DFT results

| formula | space group | functional | remark | atomic volume [Å^3/atom] | expt. |
|---|---|---|---|---|---|
| ScAlN2 | P4/mmm | PET-MAD-S 1.6 (machine-learned potential) | - | 10.0 | - |
| otavite (CdCO3) | R-3c | MACE-MPA-0 (machine-learned potential) | - | 12.0 | volume = 11.39 Å³/atom (diffraction) |
| ordered Ge0.75Si0.25 | No. 8 | LDA | - | 21.5 | - |
| Sn4GeC3 | No. 215 | PW91 | - | 19.6 | - |
| beta-Ga2O3 | C2/m | PBEsol | - | 10.6 | volume = 10.44 Å³/atom (273 K, diffraction) |
| SnSb | No. 119 | PBE | - | 29.1 | SnSb (Fm-3m): volume = 28.79 Å³/atom (diffraction) |
| CdSiNSb | No. 156 | SevenNet-0 (machine-learned potential) | - | 21.0 | - |
| InAl5As6 | No. 8 | GFN1-xTB (tight binding) | - | 22.3 | - |
| SnPbGe2Bi4Te10 | P1 | PBEsol | - | 32.7 | - |
| ScMg3 | No. 194 | LDA | - | 21.5 | - |
| Nb2WVO8 | Cmm2 | r²SCAN | not the ground state | 11.2 | - |
| In2Al2P2SbAs | Pm | PBE | - | 26.5 | - |
| Ga3Al2As4Sb | R3m | PBEsol | - | 24.0 | - |
| Rb3BrI2 | No. 123 | PBEsol | - | 38.9 | - |
| ordered AlSe0.5S0.5 | No. 186 | PBE+D3(BJ) | - | 22.9 | - |
| NiZrGe2 | No. 31 | SevenNet-0 (machine-learned potential) | - | 16.6 | - |